First-principles data

LiOH (P4/nmm, #129), under uniaxial strain of -0.75% in the [100] direction; PBE+D3; volume per atom 8 Å3/atom; vs observed: unstrained LiOH (P4/nmm): volume = 9.08 Å³/atom (diffraction)
RuTiO4 (Cmmm, #65); DFT-r2SCAN; magnetic moment 0.3 Bohr magnetons per atom
Al2PCl2Br (P2/m), +1.5% shear strain between [001] and [010]; PET-OMat-S+D3(BJ) (machine-learned potential); strain energy 0.171 meV/atom; tangential stress 0.137 GPa
IrCuF8 (Imm2), -1.5% uniaxial strain along [100]; PET-OMat-S+D3(BJ) (machine-learned potential); volume per atom 13 Å3/atom
ordered W0.5Mo0.5Se3 (P4/mmm, #123); PET-MAD-S 1.6 (machine-learned potential); volume per atom 29 Å3/atom
NaCdAsO4 (Pnma, #62); DFT-PBE; heat of formation -1.5 eV per atom
antiperovskite MgCCo3 (Pm-3m, #221), ferromagnetic; DFT-PBE; heat of formation -0.1 eV per atom
TaSnS2 (P63/mmc, #194); DFT-PBEsol; heat of formation -0.9 eV per atom
ZrNbN2 (P3m1); LAK; calculated band gap Eg 0.0 eV
Ga5Al2N7 (R-3m, #166); DFT-PBE; volume per atom 9 Å3/atom
AlCd2 (I4/mmm), on the lattice of AlAu2; MACE-MPA-0 (machine-learned potential) (remark: without LO-TO splitting); highest optical phonon frequency at Γ 291 cm⁻¹
ordered Sn0.5Si0.5O2 (Cmmm, #65), under biaxial strain of -1.5% in the (100) plane; rigid-ion Morse (force field) (remark: without LO-TO splitting); highest optical phonon frequency at Γ 965 cm⁻¹
Ni2In3 (P-3m1, #164), under biaxial strain of +1% in the (11-20) plane; DFT (LDA); average DOS within approximately ±0.2 eV of the Fermi level 0.321 states/eV per atom; half-trace of the in-plane stress tensor (compression negative) 1.992 GPa
Ga3AlP4 (P3m1), +2% uniaxial strain along [0001]; DFT (LDA); hole conductivity effective mass (directional harmonic mean) 0.269 mₑ; strain energy 4.279 meV/atom; σ_uniaxial (tensile > 0) 3.410 GPa
ordered GaTe0.5Se0.5 (P-6m2, #187), at 1 GPa; HSE06@PBE; calculated band gap Eg 0.7 eV; vs observed: GaTe0.5Se0.5 (alloy, monoclinic, C2/m): band gap = 1.8 eV (nanostructure, photoluminescence)
C15 ZrMo2 (Fd-3m, #227); DFT-PBEsol; average DOS within approximately ±0.2 eV of the Fermi level 0.565 states/eV per atom
TiNbCo6 (P-6m2, #187); DFT-PBEsol; a 5.075 Å; mean Nb-site bond distance (CN = 12) 2.550 Å
ordered In0.875Ga0.125As (Pm, #6), under biaxial strain of -2.25% in the (001) plane; DFT (LDA); strain energy 11.29 meV/atom; half-trace of the in-plane stress tensor (compression negative) -3.037 GPa
GaN (P63/mmc, #194); DFT (LDA); volume per atom 15 Å3/atom; vs observed: GaN (P63mc): volume = 11.52 Å³/atom (diffraction)
Cd2Zn6S5Se3 (P3m1, #156), under biaxial strain of +1.5% in the (11-20) plane; DFT-PBEsol; εzz (z normal to the (11-20) plane) -1.309 %
PbSiP2 (P3m1); DFT-PBE (remark: doubtful: the gap is so narrow that the bands may be inverted); hole conductivity effective mass (directional harmonic mean) 0.439 mₑ
Al3B5As8 (Pm), at 3 GPa; PBE+D3(BJ); average DOS within approximately ±0.4 eV of the Fermi level 0.226 states/eV per atom
Hf2ZrSe4Te2 (P3m1, #156); r2SCAN+rVV10; average DOS within approximately ±0.2 eV of the Fermi level 0.177 states/eV per atom
GaSe (P63/mmc, #194), under biaxial strain of +1% in the (11-20) plane; DFT-PBE; a 3.859 Å; lattice parameter c 6.835 Å; D_calc 5.650 g/cm3; average nearest-neighbour interatomic distance 2.797 Å; minimum first-shell distance around Ga 2.797 Å; maximum first-shell bond length around gallium 2.807 Å; vs observed: unstrained GaSe (hexagonal, layered): density = 5.03 g/cm³